{"compound": "rock-salt CaS", "method": "LAK", "mean atomic volume [Å3/atom]": 23.4, "lab value": "volume = 23.03 Å³/atom (diffraction)"}
{"compound": "LiSn2As2", "space_group": "R-3m", "method": "vdW-DF-cx", "lattice parameter along the a axis [angstrom]": 3.992, "cell parameter along the c axis [angstrom]": 25.097}
{"compound": "hcp Zn", "space_group": "P63/mmc", "method": "HSE06+D3", "bulk elastic modulus [GPa]": 82, "lab value": "bulk modulus = 72 GPa (293 K)"}
{"compound": "hashemite (BaCrO4)", "method": "vdW-DF-cx", "rigidity modulus μ of the isotropic aggregate [GPa]": 12.6, "E_iso [GPa]": 35.2, "polycrystalline Poisson's ratio ν": 0.391, "elastic stiffness constant C11 [GPa]": 91.3, "elastic stiffness constant C12 [GPa]": 47.7, "elastic stiffness constant C13 [GPa]": 37.1}